First-principles data

crystal & symmetry & case & experiment & functional & remark & result \\
\hline
TlYbS₂ & P6₃/mmc, no. 194 & - & - & DFT-PBEsol & - & elastic Debye temperature 225.6 K \\
Pt₂Si₃ & P6₃/mmc, no. 194 & ε_[112̄0] = +1%, uniaxial & - & DFT-r2SCAN & - & reflectance at 589 nm 44.52 %; refractive index at 589 nm 2.693; extinction coefficient at 589 nm 2.404; extinction coefficient at 193 nm 1.883 \\
Ruddlesden-Popper Sr2TiO4 & I4/mmm & +1.5% biaxial strain in the (001) plane & unstrained Sr2TiO4 (I4/mmm): band gap 3.52 eV (powder, 295 K, diffuse reflectance) & GW (G0W0@PBE) & - & computed band gap 3.71 eV \\
RbNaRhF₆ & P312, no. 149 & - & - & vdW-DF2 & - & density of states within about 0.2 eV of the Fermi level 0.902 states/eV per atom; spin polarisation near the Fermi level -99.11 %; largest spin moment on one atom 0.685 μB \\
MgTaAg₆ & P4/mmm, no. 123 & - & - & DFT-r2SCAN & - & density of states within about 0.2 eV of the Fermi level 0.604 states/eV per atom \\
ordered Cd₀.₂₅Mg₀.₇₅Se & Pmm2, no. 25 & - & - & DFT-PBEsol & - & computed band gap 1.85 eV \\
Li₂HPS₄ & P1, no. 1 & - & - & DFT-HSE06 & - & lattice constant c 6.356 Å; density 1.890 g/cm³; mean distance to the nearest neighbour 1.947 Å \\
cubic SrVO₃ & Pm3̄m, no. 221 & - & - & SCAN & doubtful & largest spin moment on one atom 1.009 μB \\
Lu₂SbBi & R3̄m, no. 166 & - & - & DFT-PBEsol & - & elastic Debye temperature 209.2 K \\
ordered Mg₀.₅Cd₀.₅PbO₂ & Pmm2, no. 25 & - & - & LDA (VWN) & - & computed band gap 1.25 eV \\
RuCuF₆ & P3̄1c, no. 163 & same cell size and shape as RuAgF₆ & - & BEEF-vdW & - & largest spin moment on one atom 1.915 μB \\
SrMgPt4Sn2 & R-3m & +1.5% uniaxial strain along [0001] & - & DFT-r2SCAN & - & mean transverse strain -0.267 % \\
K6AsBi & P-6m2 & - & - & DFT-HSE06 & - & computed smallest direct gap 0.545 eV \\
KAlZr₂O₆ & Pmmm, no. 47 & - & - & DFT-r2SCAN & - & formation energy -3.11 eV per atom \\
alpha-Mg₂C₃ & - & at 6 GPa & - & mTASK & - & onset of strong absorption (10 per μm) 4.022 eV; reflectance at 589 nm 16.03 %; refractive index at 589 nm 2.335; extinction coefficient at 589 nm 0.000; refractive index at 193 nm 1.604; extinction coefficient at 193 nm 1.824 \\
ordered BaTe₀.₅Se₀.₅ & P4/mmm, no. 123 & - & - & SCAN0 & - & computed smallest direct gap 2.536 eV \\
LuAlH₆ & R3̄m, no. 166 & - & - & DFT-PBEsol & doubtful & hole mass (harmonic mean over directions) 0.370 m_e \\
FePt₅ & P4/mmm, no. 123 & FM configuration & - & AM05 & - & volume 14.4 Å³ per atom \\
CF₄ & C2/c, no. 15 & - & - & PBEsol+D3(BJ) & - & mean electron effective mass 0.68 electron masses \\
Fe₇Ga₃ & C2/m, no. 12 & - & - & DFT-r2SCAN & - & volume 12.3 Å³ per atom \\
Hf₄O₄TeS₃ & I4mm, no. 107 & - & - & LDA (VWN) & - & hole mass (harmonic mean over directions) 0.461 m_e \\
Cs₃GaF₆ & I4/mmm, no. 139 & - & - & DFT-PBEsol & - & median energy of the optical transitions 13.03 eV \\
Zr₇In & Cmmm, no. 65 & at 3 GPa & - & SevenNet-l3i5 (machine-learned potential) & - & volume 22.3 Å³ per atom \\
YCuSn₂S₄ & P2/m, no. 10 & - & - & DFT-r2SCAN & - & volume 22.0 Å³ per atom \\
Na₄K₂I₅Cl & C2/m, no. 12 & - & - & DFT-r2SCAN & - & mean electron effective mass 0.33 electron masses \\
Sr₂PtNiO₆ & R3̄, no. 148 & ε_biax = -1.5% in the (112̄0) plane & - & DFT-r2SCAN & - & lattice constant c 12.90 Å; density 7.524 g/cm³; mean distance to the nearest neighbour 2.031 Å; shortest distance from O to its first shell of neighbours 1.907 Å; longest distance from O to its first shell of neighbours 2.021 Å; strain normal to the (11-20) plane 1.494 % \\
SiO2 & I4/m & - & SiO2 (phase not stated): band gap 9.0 eV (indirect) & HLE16 & - & computed band gap 6.85 eV \\
BaSbH & P1, no. 1 & ε_biax = -3% in the (010) plane & - & DFT-PBEsol & doubtful: the gap is so narrow that the bands may be inverted & hole mass (harmonic mean over directions) 0.344 m_e \\
Hf₄Zn₂In₅ & P2/m, no. 10 & - & - & r2SCAN+SOC & doubtful: it includes the strain energy of another functional's geometry & formation energy -0.26 eV per atom \\
ZrNb₃CrN₅ & R3m, no. 160 & - & - & TM & - & net magnetic moment 0.23 μB per atom \\
C₄H₈N₂S₂ & C2/c, no. 15 & - & volume 9.57 Å³/atom (273 K, diffraction) & r2SCAN+rVV10 & - & volume 9.2 Å³ per atom \\
CoRh3P4S4 & R3 & - & - & PBEsol+DMFT & - & largest lasting moment of a d shell in the paramagnet 0.048 μB; largest instantaneous moment of a d shell 1.309 μB \\